1. AlCuNi₂ in P4/mmm: WC mean atomic volume 11.2 Å^3/atom
2. Cu₄GaY₅ in P4/mmm, uniaxial strain ∥ [001]: -1.2%: r2SCAN mean atomic volume 21.1 Å^3/atom
3. AgTi in R3̄m: PET-OMat-S (machine-learned potential) mean atomic volume 17.3 Å^3/atom; vs lab value: AgTi (P4/mmm): volume 17.17 Å³/atom (diffraction)
4. Nb6FeBi2 in P-62m: MACE-MPA-0 (machine-learned potential) mean atomic volume 18.9 Å^3/atom
5. AsBiSb₂Sn₂Zn₂ in P1, uniaxial strain ∥ [001]: +1.2%: PBEsol mean atomic volume 30.3 Å^3/atom
6. CSe₂ in Cmce: HSE06+D3 mean atomic volume 32.9 Å^3/atom
7. O₂Si in Imma: r2SCAN mean atomic volume 11.2 Å^3/atom; vs lab value: O2Si (P3221): volume 12.55 Å³/atom (diffraction)
8. Fe₄NiPt₄ in I4/mmm, pressure: 16 GPa: PBEsol mean atomic volume 12.4 Å^3/atom
9. C₈H₆N₂O₂S₄ in P1̄, pressure: 4 GPa: r²SCAN+D3(BJ) mean atomic volume 10.3 Å^3/atom; vs lab value: C8H6N2O2S4 (P-1) at ambient pressure: volume 12.81 Å³/atom (298 K, diffraction)
10. CGe₂Si₁₁ in Imm2, pressure: 6 GPa: PBEsol mean atomic volume 17.7 Å^3/atom
11. Ni₁₃Pd₂ in P1̄: PET-OMat-S (machine-learned potential) mean atomic volume 11.4 Å^3/atom
12. Al₂BaNbO₆ in I4̄2m, pressure: 6 GPa: PBEsol mean atomic volume 10.2 Å^3/atom
13. CaMnO₃ in Cmcm: PBEsol mean atomic volume 16.0 Å^3/atom
14. GeO₄Zn₂ in R3̄, uniaxial strain ∥ [0001]: -2%: PET-OMAD-S+D3(BJ) (machine-learned potential) mean atomic volume 13.0 Å^3/atom; vs lab value: unstrained GeO4Zn2 (R-3): volume 13.41 Å³/atom (diffraction)
15. cubic Mn3Ga in Fm-3m, at 1.5 GPa: r2SCAN (remark: doubtful: the cell isn't fully relaxed) mean atomic volume 12.4 Å^3/atom
16. AgV₇ in I4/mmm: r2SCAN mean atomic volume 13.7 Å^3/atom
17. HgNa in Pm3̄m, pressure: 4 GPa: PET-OMat-S (machine-learned potential) mean atomic volume 22.5 Å^3/atom; vs lab value: HgNa (Cmcm) at ambient pressure: volume 25.26 Å³/atom (diffraction)
18. Al₂In₅N₃Sb₄ in R3m: r2SCAN mean atomic volume 24.4 Å^3/atom
19. MoCo3Si5 in P3m1: PET-OMat-S (machine-learned potential) mean atomic volume 13.3 Å^3/atom
20. Ag₁₅Cl₃P₄S₁₆ in I4̄3d, -3% (110) biaxial strain: r2SCAN (remark: doubtful: the cells may differ in a second way, such as a distortion that only some of them made, so their differences needn't come from the stated change) mean atomic volume 21.3 Å^3/atom; vs lab value: unstrained Ag15Cl3P4S16 (I-43d): volume 21.49 Å³/atom (diffraction)
21. Ge₃Pb₄Sn in Cmm2, +3% (100) biaxial strain: PBEsol mean atomic volume 33.3 Å^3/atom
22. Nb₂Si₄VZr in Pmmm, pressure: 12 GPa: vdW-DF-cx mean atomic volume 14.5 Å^3/atom
23. PuFe2 in P63/mmc: r2SCAN (remark: doubtful: the cells may be in different spin or electronic states, so their differences needn't come from the stated change) mean atomic volume 13.0 Å^3/atom
24. AgCo₄Nb₂W in Pmmm: PBEsol mean atomic volume 13.2 Å^3/atom